Simulation summary

MS2 gives CuAu-ordered CuInS2 in P-4m2 (+0.5% uniaxial strain along [110]) a calculated VBM–CBM gap of 0.15 eV. Experiment gives unstrained CuInS2 (chalcopyrite, I-42d) a band gap of 1.53 eV (300 K). PBEsol+DMFT gives trigonal RbCrS2O8 in P-3, #147 a highest long-lived on-site d-electron moment in the paramagnetic (PM) phase of 2.945 μB and a maximum equal-time d-shell moment of 3.076 μB. r2SCAN predicts that V2FeNi3 in P4/mmm has a density of states within about 0.2 eV of the Fermi energy of 0.719 states/eV per atom, a near-E_F spin polarization of -1.81 % and a maximum atom-resolved spin moment of 2.954 μB. mBJ predicts that KYHfTiO6 in F-43m (at 2 GPa) has a conduction-band effective mass of 0.64 m_0. LDA predicts that CaMn2Sb2 in P-3m1 (+3% biaxial strain in the (0001) plane, other dimensions held) (remark: not the ground state) has a density of states within about 0.2 eV of the Fermi energy of 1.280 states/eV per atom, a near-E_F spin polarization of -53.51 % and a maximum atom-resolved spin moment of 4.025 μB. When unstrained CaMn2Sb2 (P-3m1) is measured, the ordered moment is 3.4 μB (for Mn, neutron diffraction). r2SCAN+rVV10 predicts that GeClBr in C2/m (at 6 GPa) has an a of 11.16 Å, a unit-cell edge length b of 3.735 Å, a unit cell dimension c of 6.820 Å, a density ρ of 4.472 g/cm^3, a mean NN distance of 2.521 Å and a minimum first-shell coordination distance d_min of Ge of 2.445 Å. r2SCAN predicts that orthorhombic Ga3N2P in Cmc21, #36 has a conduction-band effective mass of 0.16 m_0. SevenNet-l3i5 (machine-learned potential) gives hexagonal PdCu6Ge in P-6m2, #187 a lowest optical phonon frequency at Γ (imaginary shown as negative) of 80.74 cm⁻¹.